compound	symmetry	functional	result	experiment
Ti2N2O	No. 36	PBEsol	arithmetic mean of the Voigt and Reuss shear moduli 28.02 GPa; E_Hill 77.09 GPa; Poisson's ratio ν_H in the Hill approximation 0.376; isotropic aggregate V_P 7.014 km/s; polycrystalline transverse sound velocity 3.131 km/s	-
La3CoAl2O9	No. 123	MACE-MPA-0 (machine-learned potential)	arithmetic mean of the Voigt and Reuss shear moduli 99.64 GPa; E_Hill 250.8 GPa; elastic tensor component C11 286.8 GPa; elastic tensor component C12 122.3 GPa; elastic tensor component C13 116.8 GPa; elastic tensor component C33 274.7 GPa	-
wurtzite CdSe	-	PBEsol+D3(BJ)	arithmetic mean of the Voigt and Reuss shear moduli 13.36 GPa; E_Hill 37.44 GPa; elastic tensor component C11 80.85 GPa; elastic tensor component C12 57.95 GPa; elastic tensor component C13 48.99 GPa	shear modulus = 15.29 GPa (polycrystal, 295 K, from pulse-echo speeds of sound), Young's modulus = 42 GPa, C11 = 74.9 GPa (single crystal, 298 K), C12 = 45.2 GPa, C13 = 39.3 GPa (single crystal, 298 K)
Li6GeWS8	P-42m	PBE	arithmetic mean of the Voigt and Reuss shear moduli 4.42 GPa; E_Hill 11.47 GPa; elastic tensor component C11 27.00 GPa; elastic tensor component C12 2.85 GPa; elastic tensor component C13 1.85 GPa; elastic tensor component C33 19.49 GPa	-